Sc3BPb (space group Pm-3m) by GGA-PBEsol => a 4.631 angstrom, theoretical density 5.901 g/cm^3, mean nearest-neighbour (NN) spacing 2.507 angstrom [experimental value: a = 4.622 Å (diffraction)]
SrRu2GeAs (space group I4mm) by r2SCAN meta-GGA => a 4.253 angstrom, c 10.62 angstrom, theoretical density 7.559 g/cm^3, mean nearest-neighbour (NN) spacing 2.608 angstrom, minimum first-shell coordination distance d_min of As 2.419 angstrom, first-shell As bond distance (max.) 2.419 angstrom
P2Se (space group C2/m) by r²SCAN+D3(BJ) => a 11.03 angstrom, b-axis lattice constant 3.310 angstrom, c 8.960 angstrom, theoretical density 3.294 g/cm^3, mean nearest-neighbour (NN) spacing 2.261 angstrom, average nearest-neighbor distance around Se (CN = 2) 2.293 angstrom
MgTe (space group F-43m) by r2SCAN meta-GGA => a 6.460 angstrom, theoretical density 3.742 g/cm^3, mean nearest-neighbour (NN) spacing 2.797 angstrom, shortest Mg nearest-neighbor distance 2.797 angstrom [experimental value: a = 6.42 Å (zincblende); MgTe (wurtzite, P63mc): density 3.86 g/cm³ (calculated density)]
BaPbWO6 (space group P312), at 4 GPa by r2SCAN meta-GGA => a 5.507 angstrom, c 5.359 angstrom, theoretical density 7.365 g/cm^3, mean nearest-neighbour (NN) spacing 2.031 angstrom, minimum first-shell coordination distance d_min of O 1.922 angstrom, first-shell O bond distance (max.) 2.151 angstrom
rock-salt SnTe (space group Fm-3m) by GGA-PBEsol => a 6.284 angstrom, theoretical density 6.592 g/cm^3, mean nearest-neighbour (NN) spacing 3.142 angstrom, minimum first-shell coordination distance d_min of Te 3.142 angstrom, first-shell Te bond distance (max.) 3.142 angstrom [experimental value: a = 6.309 Å (X-ray powder diffraction), density 6.41 g/cm³ (rock salt, 300 K)]
sodium iron bismuth oxide (NaFe2BiO6) (space group R3) by r2SCAN meta-GGA => a 5.377 angstrom, c 13.04 angstrom, theoretical density 6.705 g/cm^3, mean nearest-neighbour (NN) spacing 1.976 angstrom, average nearest-neighbor distance around Fe (CN = 6) 1.925 angstrom
BaBiPO6 (space group P312) by r2SCAN meta-GGA => a 5.150 angstrom, c 5.731 angstrom, theoretical density 5.970 g/cm^3, mean nearest-neighbour (NN) spacing 1.881 angstrom
AlSeCl7 (space group P1) by r²SCAN+D3(BJ) => a 6.289 angstrom, b-axis lattice constant 8.184 angstrom, c 9.710 angstrom, theoretical density 2.433 g/cm^3, mean nearest-neighbour (NN) spacing 2.147 angstrom, minimum first-shell coordination distance d_min of Se 2.152 angstrom
magnesium zinc lead bromide (MgZnPb2Br8) (space group C2/m), -4.5% [010] uniaxial strain by r²SCAN+D3(BJ) => a 12.67 angstrom, b-axis lattice constant 7.625 angstrom, c 9.441 angstrom, theoretical density 5.310 g/cm^3, mean nearest-neighbour (NN) spacing 2.716 angstrom, minimum first-shell coordination distance d_min of Mg 2.674 angstrom
GeSi9C2 (space group Pmm2), +2.4% uniaxial strain along [100] by r2SCAN meta-GGA => a 3.689 angstrom, b-axis lattice constant 3.595 angstrom, c 15.17 angstrom, theoretical density 2.885 g/cm^3, mean nearest-neighbour (NN) spacing 2.195 angstrom, minimum first-shell coordination distance d_min of C 2.009 angstrom
ordered Sc0.5In0.5N (space group Cmmm) by GGA-PBEsol => a 4.592 angstrom, b-axis lattice constant 13.64 angstrom, c 4.571 angstrom, theoretical density 6.536 g/cm^3, mean nearest-neighbour (NN) spacing 2.240 angstrom
AlB2-type MgB2 (space group P6/mmm) by r2SCAN meta-GGA => a 3.071 angstrom, c 3.505 angstrom, theoretical density 2.665 g/cm^3, mean nearest-neighbour (NN) spacing 2.013 angstrom, average nearest-neighbor distance around Mg (CN = 12) 2.493 angstrom [experimental value: a = 3.083, c = 3.521 Å (AlB2 type), density 2.62 g/cm³ (X-ray density)]
barium lutetium oxide (Ba3Lu2O7) (space group I4/mmm) by r2SCAN meta-GGA => a 4.280 angstrom, c 21.86 angstrom, theoretical density 7.246 g/cm^3, mean nearest-neighbour (NN) spacing 2.292 angstrom, minimum first-shell coordination distance d_min of Ba 2.586 angstrom, first-shell Ba bond distance (max.) 3.039 angstrom
Mg3S2Se (space group Immm) by r2SCAN meta-GGA => a 3.740 angstrom, b-axis lattice constant 5.301 angstrom, c 11.23 angstrom, theoretical density 3.221 g/cm^3, mean nearest-neighbour (NN) spacing 2.606 angstrom
AgCuInGaTe4 (space group I-4) by r2SCAN meta-GGA => a 6.292 angstrom, c 12.33 angstrom, theoretical density 5.896 g/cm^3, mean nearest-neighbour (NN) spacing 2.646 angstrom
ordered Sn0.5Ge1.5O3 (space group R3), external pressure of 0.5 GPa by r²SCAN+rVV10 => a 5.027 angstrom, c 19.16 angstrom, theoretical density 5.137 g/cm^3, mean nearest-neighbour (NN) spacing 1.931 angstrom, minimum first-shell coordination distance d_min of Ge 1.902 angstrom, first-shell Ge bond distance (max.) 1.975 angstrom
TaRu5Al4 intermetallic (space group P4/mmm) by GGA-PBEsol => a 3.033 angstrom, c 14.91 angstrom, theoretical density 9.616 g/cm^3, mean nearest-neighbour (NN) spacing 2.597 angstrom
SrLaPSe (space group R3m), biaxial ε_∥ = -0.8%, (0001) plane by r2SCAN meta-GGA => a 4.328 angstrom, c 21.67 angstrom, theoretical density 4.768 g/cm^3, mean nearest-neighbour (NN) spacing 3.030 angstrom, minimum first-shell coordination distance d_min of Se 3.139 angstrom, first-shell Se bond distance (max.) 3.159 angstrom
NaH2N (space group P-421m), biaxial ε_∥ = -0.5%, (001) plane by HSE06+D3 => a 4.288 angstrom, theoretical density 1.701 g/cm^3, mean nearest-neighbour (NN) spacing 1.376 angstrom, minimum first-shell coordination distance d_min of N 1.024 angstrom, first-shell N bond distance (max.) 1.024 angstrom, ε_⊥ (normal to the (001) plane) 0.615 % [experimental value: unstrained NaH2N (orthorhombic, Fddd): density 1.39 g/cm³]
HgMg3Se3Te (space group P3m1), biaxial ε_∥ = -1.2%, (11-20) plane by HSE06 hybrid DFT => a 4.324 angstrom, c 13.82 angstrom, theoretical density 4.678 g/cm^3, mean nearest-neighbour (NN) spacing 2.615 angstrom, minimum first-shell coordination distance d_min of Hg 2.663 angstrom, first-shell Hg bond distance (max.) 2.763 angstrom
indium gallium zinc oxide (InGaZnO4) (space group R3m) by r2SCAN meta-GGA => a 3.311 angstrom, c 25.76 angstrom, theoretical density 6.395 g/cm^3, mean nearest-neighbour (NN) spacing 1.981 angstrom, minimum first-shell coordination distance d_min of Ga 1.911 angstrom, first-shell Ga bond distance (max.) 1.968 angstrom [experimental value: InGaZnO4 (amorphous): density 5.9 g/cm³ (film, X-ray reflectivity)]
LaRhGa5 intermetallic (space group P4/mmm) by GGA-PBEsol => a 4.366 angstrom, c 6.960 angstrom, theoretical density 7.390 g/cm^3, mean nearest-neighbour (NN) spacing 2.700 angstrom
Mg2ZnCdPt2O8 (space group Imm2), -0.5% [010] uniaxial strain by r2SCAN meta-GGA => a 6.020 angstrom, b-axis lattice constant 6.197 angstrom, c 8.691 angstrom, theoretical density 7.628 g/cm^3, mean nearest-neighbour (NN) spacing 2.009 angstrom, minimum first-shell coordination distance d_min of Mg 2.025 angstrom